Simulation summary

Nb5SbSe3 in P42/m, no spin
functional: r²SCAN+rVV10
density: 7.85 g/cm³
cohesive energy: 5.69 eV/atom
states at Fermi level: 0.479 per eV per atom

Hf4C3As in P6_3/mmc, no. 194
functional: DFT (r2SCAN)
volume: 14 Å³/atom

Sc2InO (131) in Cmcm, no. 63
functional: r²SCAN+rVV10
work function: 3.9 eV

ordered PtBr0.5Cl1.5 in Cmc2_1, no. 36
functional: hybrid DFT (HSE06)
energy of formation: -0.5 eV/atom

LuScO2 in R-3m, (11-23) surface
functional: DFT (r2SCAN)
surface energy: 1.3 J/m2

α-Y2Si2O7
functional: hybrid DFT (HSE06)
calculated band gap: 6.1 eV

K2Pd3HfSe6 in R-3m, no. 166
functional: DFT (r2SCAN)
shear modulus: 12 GPa
Young's modulus: 31 GPa

Al2GeS4 in P31m, no. 157
functional: HSE06+D3
energy of formation: -0.9 eV/atom

γ-Ba4Ta2O9 in P6_3/m, no. 176
functional: DFT (r2SCAN)
calculated band gap: 4.6 eV

Pr4Cu2Te3 in C2/m
functional: DFT (r2SCAN)
density: 6.87 g/cm³
states at Fermi level: 0.54 per eV per atom

TiCuGe in I4/mmm, no. 139
functional: DFT (r2SCAN)
energy of formation: -0.5 eV/atom

Sr5BiCuTi5O18 in P3, no. 143
functional: DFT (r2SCAN)
bulk modulus: 142 GPa

La5Sm3O12 in P3m1, no. 156
functional: hybrid DFT (HSE06)
energy of formation: -3.5 eV/atom

alpha-ZrSi (211)
functional: DFT (r2SCAN)
surface energy: 1.8 J/m2

Heusler Pd2HfSn (331) in Fm-3m, no. 225
functional: DFT (PBEsol)
work function: 4.5 eV

NaIrS2 (10-17) in R-3m, no. 166
functional: r²SCAN+rVV10
surface energy: 0.9 J/m2

CaWO4 in Cmc2_1, no. 36, no spin
functional: DFT (r2SCAN)
volume: 13 Å³/atom
observed: CaWO4 (I41/a): volume = 13.04 Å³/atom (298 K, diffraction)

CuIn5S8 in F-43m
functional: r²SCAN+rVV10
energy of formation: -0.7 eV/atom

MgB2C2 in Cmce, compare: elements
functional: DFT-LDA
volume in LDA: 9.22 Å³ per atom
formation energy in LDA: -0.166 eV per atom

LiAgCdGeS4 in I-4, no. 82
functional: DFT (r2SCAN)
binding energy of a hydrogen-like donor: 55.4 meV
orbital radius of a hydrogen-like donor: 15.6 Å
static permittivity that screens a point charge: 8.4

Fe2MnSn in Cmcm
functional: DFT (r2SCAN)
largest atomic moment: 3.47 μB
magnetisation: 1.72 T
size of the spin polarisation at Fermi level: 49 %
lead of parallel spins over the best other order: 13 meV per magnetic atom
observed: Fe2MnSn (P63/mmc): saturation moment per atom = 1.468 μB (polycrystal, 10 K)

LaPaTiN3 in Imm2, no. 44
functional: DFT (r2SCAN)
remark: the magnetic order is undecided
largest atomic moment: 0.20 μB
magnetisation: 0.07 T
size of the spin polarisation at Fermi level: 20 %
lead of parallel spins over the best other order: 2 meV per magnetic atom

Li3I2Br in Cmc2_1, no. 36
functional: HSEsol
calculated least direct gap: 5.37 eV
density: 3.37 g/cm³
energy above competing phases: 5 meV/atom

Mg3ZnN2F2 in Imm2
functional: r²SCAN+rVV10
volume: 11 Å³/atom

Ti4MoB2HTe in I4/mcm, no. 140, face: (0 0 1)
functional: a learned potential, on slabs that it relaxed and DFT didn't
mean surface energy of the equilibrium shape, from slabs that a learned potential relaxed and DFT didn't: 2.13 J/m²
share of the equilibrium shape on its main form of face, from slabs that a learned potential relaxed and DFT didn't: 31 %
flatness of the equilibrium shape, from slabs that a learned potential relaxed and DFT didn't: 1.55
elongation of the equilibrium shape, from slabs that a learned potential relaxed and DFT didn't: 1
sphericity of the equilibrium shape, from slabs that a learned potential relaxed and DFT didn't: 0.93
share of the equilibrium shape on {001}, from slabs that a learned potential relaxed and DFT didn't: 31 %

Ca3(PO4)2 in P-1, no. 2
functional: DFT (r2SCAN)
density: 3.05 g/cm³
energy above competing phases: 18 meV/atom
cohesive energy: 5.87 eV/atom
observed: Ca3(PO4)2 (phase not stated): cohesive energy = 7278 kJ/mol (298.15 K, enthalpy of atomisation at 298 K); Ca3(PO4)2 (β (whitlockite), R3c): density = 3.07 g/cm³ (ceramic, sintered, >99.7%)

Y2C2Te (011) in Pnma, no. 62
functional: r²SCAN+rVV10
work function: 2.5 eV

Ca2ScAlO5 in Pnma, no. 62
functional: hybrid DFT (HSE06)
calculated least direct gap: 5.20 eV
density: 3.37 g/cm³
energy above competing phases: 21 meV/atom

Al2Te3 in Cc, no. 9
functional: DD-RSH-CAM with spin-orbit coupling
calculated band gap: 2.2 eV
observed: Al2Te3 (hexagonal, P63mc): band gap = 2.3 eV

orthorhombic perovskite SrZrO3 in Pnma, no. 62, H(i)
functional: DFT (r2SCAN)
remark: may include the filling of a band
binding energy of one added H atom: -2.65 eV

B2O3-I
functional: PBE0
volume: 10 Å³/atom
observed: volume = 9.05 Å³/atom (diffraction)

Co2ZnGa4Ge (111) in P2, no. 3
functional: RPBE
remark: relaxed again to a volume 8% larger than its try's
adsorption energy of CO by RPBE: -1.59 eV